First-principles data

Rb2Sn2H5Br (P4/mmm); DFT-PBE; V/N: 23 Å³ per atom
CoO6Sc2Sn (P-6m2); MACE-MPA-0 (machine-learned potential); V/N: 12 Å³ per atom
GaGdO3 (R3c); DFT-r2SCAN; V/N: 11 Å³ per atom
anatase-type SnO2 (I41/amd); vdW-DF-C09; V/N: 14 Å³ per atom; vs expt.: SnO2 (P42/mnm): volume = 11.91 Å³/atom (diffraction)
AlN3ScY (I4mm); revPBE; V/N: 12 Å³ per atom
Mo3W2 (C2/m), uniaxially strained by -0.75% along [100]; SevenNet-0 (machine-learned potential); V/N: 16 Å³ per atom
BN (Fmm2); rev-vdW-DF2; V/N: 9 Å³ per atom; vs expt.: BN (F-43m): volume = 5.91 Å³/atom (diffraction)
In4Li5 (P-3m1), uniaxially strained by +2.4% along [11-20]; DFT-PBEsol; V/N: 19 Å³ per atom
Nb2ReS8Ta (P2/m); rev-vdW-DF2; V/N: 19 Å³ per atom
Ba3Mn2N6Sr3 (P-6), biaxially strained by +3% in the (0001) plane; DFT-PBEsol; V/N: 21 Å³ per atom
YPt3B (Pm-3m); DFT (LDA); V/N: 15 Å³ per atom
AlInSe3 (P63/mmc); DFT-PBEsol; V/N: 24 Å³ per atom
Rb2DyCuCl6 (Fm-3m); PET-OMat-S (machine-learned potential); V/N: 28 Å³ per atom
TiTa2NbN4 (R3m), at 4 GPa; PET-MAD-S 1.6 (machine-learned potential); V/N: 10 Å³ per atom
CMoW (I-4m2), uniaxially strained by +0.8% along [110]; DFT-PBEsol; V/N: 12 Å³ per atom
Pb3Hg2ZnTe6 (P3m1); DFT-PBEsol; V/N: 38 Å³ per atom